DFT results

DFT-PBE gives an atomically thin sheet of MoWSe4 a conduction band minimum below the vacuum level of 3.77 eV.

DFT (LDA) predicts that Fe4SeTe3 [P4mm] has a magnetic moment of 1.11 Bohr magnetons per atom.

GFN1-xTB (tight binding) gives zinc-blende BN ((111) biaxial strain, ε = -1.5%) an elastic strain energy of 8.993 meV atom⁻¹ and an average in-plane stress (σ_xx + σ_yy)/2 (tensile > 0) of -16.82 GPa.

DFT-PBEsol gives Ti2NbN3 [Immm] a density of electronic states g(E) within roughly 0.2 eV on either side of the Fermi level of 0.406 states/eV per atom.

DFT-PBE predicts that SmCoGe [Pnma] has a volume of 18.2 A^3/atom.

r2SCAN+D3(BJ) predicts that ZnSe2 [P-3m1, No. 164] (remark: doubtful: it includes the strain energy of another functional's geometry) has a total energy with respect to the pyrite-type structure of 296.4 meV atom⁻¹.

MACE-MPA-0 (machine-learned potential) predicts that Ba3P6N8O6 [P-3, No. 147] has a volume of 13.4 A^3/atom. Measurements on Ba3P6N8O6 (P-3) find a volume of 13.03 Å³/atom (297 K, diffraction).

DFT-PBEsol gives CdHgSTe [P3m1, No. 156] (uniaxial strain ε = -0.75% along [11-20]) (remark: without LO-TO splitting) a highest phonon wavenumber at q = 0 (without LO–TO splitting) of 241 1/cm.

DFT-PBE gives Zr3HfCN3 [Amm2, No. 38] a density of electronic states g(E) within roughly 0.2 eV on either side of the Fermi level of 0.273 states/eV per atom.

rev-vdW-DF2 predicts that SnCdMg2O4 [P4mm, No. 99] (remark: doubtful) has a harmonic average of the effective mass of holes over crystal directions of 1.283 m_e.

DFT-PBE predicts that Zr2HfGeO8 [P2/m, No. 10] has a formation enthalpy of -2.95 eV/atom.

DFT-PBE predicts that MnInO3 [P63/mmc, No. 194] (AFM, alternating (0001) planes) has a density of electronic states g(E) within roughly 0.2 eV on either side of the Fermi level of 0.174 states/eV per atom and a largest on-site spin moment of 3.451 μB. In experiments on MnInO3 (P63cm), the ordered moment is 3.25 μB (for Mn, at 1.5 K, by neutron diffraction, on a powder).

DFT-PBEsol gives Ni2RuGe [Fm-3m, No. 225] (fixed RuNi2Sn cell) a magnetic moment of 0.20 Bohr magnetons per atom.

PET-OMat-S (machine-learned potential) gives MnFeNi6 [P4/mmm] (-1.6% biaxial strain in the (001) plane) an elastic strain energy of 4.397 meV atom⁻¹ and an average in-plane stress (σ_xx + σ_yy)/2 (tensile > 0) of -4.101 GPa.

DFT-PBE gives Zn3SeTe2 [Imm2, No. 44] a volume of 27.4 A^3/atom.

CHGNet 0.3.0 (machine-learned potential) gives CoPdOSe [R3m, No. 160] a volume of 14.8 A^3/atom.